First-principles data

Q: What does evGW@r2SCAN give for RbLiPbF6 (P312) (on the lattice of RbLiGeF6)?
A: The theoretical band gap Eg is 8.74 eV.

Task: estimate the HSE06+D3(BJ) result for orthorhombic CH3GeNO (Pnma, #62).
Answer: theoretical band gap Eg 6.46 eV

Task: estimate the HSE06+D3(BJ) result for triclinic C20H10N4O2 (P-1, #2) (pressure: 2 GPa).
Answer: theoretical band gap Eg 1.75 eV

Q: What does hybrid DFT (HSE06) give for tetragonal CoAu7 (I4/mmm, #139)?
A: The theoretical band gap Eg is 0.00 eV.

Q: What does DD-r2SCANH give for AsNO (Cc)?
A: The theoretical band gap Eg is 5.32 eV.

Q: What does N12 give for orthorhombic antiperovskite Ca3SiO (Pnma, #62) ((010)-plane biaxial strain: +1%, cell clamped out of plane)?
A: The theoretical band gap Eg is 0.00 eV.
In the lab, unstrained Ca3SiO (Pnma) shows a band gap of 0.87 eV (powder, diffuse reflectance).

Q: What does PBEsol+DMFT give for trigonal Co2AlGa2 (P-3m1, #164)?
A: The theoretical band gap Eg is 0.00 eV.

Task: estimate the r2SCAN0 result for monoclinic ZrTi3Pd4In2Sb2 (C2, #5).
Answer: theoretical band gap Eg 1.40 eV

Task: estimate the BLYP result for hexagonal La12PdAuIn4 (P-62m, #189).
Answer: theoretical band gap Eg 0.00 eV

Task: estimate the DFT (r2SCAN) result for monoclinic Zr2MoGe2Si4 (C2, #5) (pressure: 6 GPa).
Answer: theoretical band gap Eg 0.00 eV

Task: estimate the DFT (PBEsol) result for orthorhombic InGa4P4Sb (Imm2, #44) ((001) biaxial strain, ε = -2%) (remark: doubtful: the gap is so narrow that the bands may be crossed or inverted).
Answer: theoretical band gap Eg 0.02 eV

Task: estimate the GW (G0W0@r2SCAN) result for MgZn2O3 (P3m1) (-1.2% uniaxial strain along [11-20]).
Answer: theoretical band gap Eg 3.02 eV
Measurements on MgZn2O3 (alloy, P63mc) find a band gap of 3.99 eV (film, optical transmission).

Task: estimate the hybrid DFT (HSE06) result for Co5Fe (Cmmm).
Answer: theoretical band gap Eg 0.00 eV

Q: What does B3LYP give for Mg2SiO4 (I4/mmm)?
A: The theoretical band gap Eg is 5.81 eV.
Experimentally, Mg2SiO4 (forsterite, Pnma) has a band gap of 8.8 eV.

Q: What does hybrid DFT (HSE06) give for monoclinic AlMo (C2/m, #12)?
A: The theoretical band gap Eg is 0.00 eV.

Q: What does DFT (PBEsol) give for ZrPtSi (P-62m)?
A: The theoretical band gap Eg is 0.00 eV.